{"compound": "RuCo3Si4", "space_group": "R3", "system": "+1% biaxial strain in the (0001) plane", "method": "MACE-MPA-0 (machine-learned potential)", "V/N [Å^3/atom]": 12}
{"compound": "ordered Sn0.25Si0.75O2", "space_group": "C2, no. 5", "method": "GGA-PBEsol", "V/N [Å^3/atom]": 16}
{"compound": "AuScSTe", "space_group": "R3m, no. 160", "method": "GGA-PBE", "V/N [Å^3/atom]": 28}
{"compound": "Li2HfWO6", "space_group": "R3", "method": "PET-MAD-S 1.6 (machine-learned potential)", "V/N [Å^3/atom]": 11}
{"compound": "ZnTe", "space_group": "P63mc, no. 186", "system": "-2% (0001) biaxial strain", "method": "Stillinger-Weber (force field)", "V/N [Å^3/atom]": 28, "measured": "unstrained ZnTe (F-43m): volume = 28.08 Å³/atom (diffraction)"}
{"compound": "Ni", "space_group": "Fm-3m", "method": "revTPSS", "V/N [Å^3/atom]": 10, "measured": "volume = 10.94 Å³/atom (diffraction)"}
{"compound": "Mn3SnN", "space_group": "R-3m, no. 166", "system": "+2.4% (0001) biaxial strain", "method": "GGA-PBE", "V/N [Å^3/atom]": 13}
{"compound": "TiV4Si3", "space_group": "I4/mcm, no. 140", "system": "-2.4% (001) biaxial strain", "method": "MACE-MPA-0 (machine-learned potential)", "V/N [Å^3/atom]": 13}
{"compound": "Ce3ZrO8", "space_group": "P4/mmm", "method": "r²SCAN", "V/N [Å^3/atom]": 13}
{"compound": "LaAu2Si2", "space_group": "I4/mmm", "system": "-1.5% biaxial strain in the (001) plane", "method": "r²SCAN", "V/N [Å^3/atom]": 19, "measured": "unstrained LaAu2Si2 (I4/mmm): volume = 19.15 Å³/atom (diffraction)"}
{"compound": "C54-TiSi2", "system": "+0.75% axial strain in the [010] direction", "method": "GGA-PBEsol", "V/N [Å^3/atom]": 14, "measured": "unstrained TiSi2 (Fddd): volume = 14.14 Å³/atom (diffraction)"}
{"compound": "D023 ZrAl3", "space_group": "I4/mmm, no. 139", "method": "MACE-MPA-0 (machine-learned potential)", "V/N [Å^3/atom]": 17, "measured": "volume = 17.26 Å³/atom (diffraction)"}